With DFT-PBEsol, we obtain for c-BN (pressure: 4 GPa) a volume of 6 Å³ per atom. Experiment gives BN (F-43m) at ambient pressure a volume of 5.91 Å³/atom (diffraction).
Calculations on rock salt SrO (space group Fm-3m) with DFT (LDA) yield a volume of 16 Å³ per atom. Measurements on it find a volume of 17.19 Å³/atom (298 K, diffraction).
With DFT-PBEsol, we obtain for InAlN2 (space group R3m) a volume of 13 Å³ per atom.
With DFT-r2SCAN, we obtain for Zr3TiN4 (space group Cmmm) a volume of 11 Å³ per atom.